Compound & Symmetry & System & Theory & Remark & Cell volume per atom [A^3/atom] & observed \\
\hline
Rh₈Cu & I4/mmm & 4 GPa & DFT-PBEsol & - & 13.3 & - \\
CdHg₃MgSe₅ & Imm2 & - & DFT-PBEsol & - & 28.2 & - \\
CsCo₂Se₂ & I4/mmm & - & DFT-r2SCAN & doubtful & 23.4 & - \\
W4ReMo3Sn4 & Amm2 & +0.75% biaxial strain in the (100) plane & DFT-r2SCAN & - & 18.7 & - \\
CoIn₄Cu₅ & P3m1 & - & DFT-r2SCAN & - & 17.1 & - \\
Co₃Fe₃Cu₂ & Cmmm & - & DFT-PBEsol & - & 10.9 & - \\
CsRbV₂N₄ & F4̄3m & -3.6% biaxial strain parallel to (001) & DFT-PBEsol & - & 17.1 & - \\
Co₄AgRu₅ & P4/mmm & - & DFT-PBEsol & - & 12.4 & - \\
TaNb₄Mo₅ & P4/mmm & - & DFT-r2SCAN & - & 16.7 & - \\
MgTl₂HfTe₄ & P4/nbm & - & TM & - & 31.8 & - \\
Ni (nickel) & Pm3̄n & - & DFT (LDA) & - & 10.3 & Ni (Fm-3m): volume 10.94 Å³/atom (293 K, diffraction) \\
SrPdAs & P6̄m2 & - & DFT (LDA) & - & 22.3 & - \\
Ba₂Au₂HfS₅ & C2/m & - & PET-MAD-S 1.6 (machine-learned potential) & - & 24.3 & - \\
SmOF (samarium oxyfluoride) & P4/nmm & - & DFT-PBEsol & - & 12.3 & - \\
TiTaGe2Si2 & F222 & - & optB88-vdW & - & 15.7 & - \\
Ti2TeSe6 & C2/m & - & rev-vdW-DF2 & - & 24.4 & - \\
Ti4N3 & I4/mmm & - & SevenNet-0 (machine-learned potential) & - & 10.9 & - \\
C10H16N2O2 & P-1 & - & r2SCAN+D3(BJ) & - & 7.9 & volume 8.25 Å³/atom (150 K, diffraction) \\
SnGe₅ & P2₁/m & +1.5% biaxial strain parallel to (001) & DFT-r2SCAN & - & 25.4 & - \\
In₃Al₂N₂P₃ & R3m & -2% biaxial strain parallel to (0001) & DFT-r2SCAN & - & 18.7 & - \\
rhombohedral bismuth(III) selenide & - & - & GFN1-xTB (tight binding) & - & 25.7 & volume 28.38 Å³/atom (diffraction) \\
HfRuRhIn & P4/nmm & - & DFT-PBEsol & - & 16.2 & - \\
Ba₂CoZnN & P4/mmm & - & DFT-r2SCAN & - & 23.6 & - \\
TiTeSe₂ & Pm & - & r2SCAN+D3(BJ) & - & 23.1 & - \\
BeHgZnCdS₄ & Cm & - & DFT-HSE06 & - & 20.9 & - \\
ZrTiSi & P4/nmm & - & DFT-PBEsol & - & 17.4 & - \\
In₅AlP₆ & Pm & +0.75% biaxial strain parallel to (010) & MACE-MPA-0 (machine-learned potential) & - & 25.8 & - \\
K₄InBrCl₄ & Cm & +2.4% biaxial strain parallel to (001) & DFT-PBEsol & - & 32.1 & - \\
Ge2SeS3 & Pmc21 & - & DFT-r2SCAN & - & 21.4 & - \\
Pt₆InGe & Fmmm & - & DFT-r2SCAN & - & 15.8 & - \\
Rh₇Pt & Fmm2 & - & PET-OMat-S (machine-learned potential) & - & 14.3 & - \\
CuAl2-type AgIn₂ & - & +1.5% [001] uniaxial strain & HISS & - & 22.5 & unstrained AgIn2 (I4/mcm): volume 22.17 Å³/atom (diffraction) \\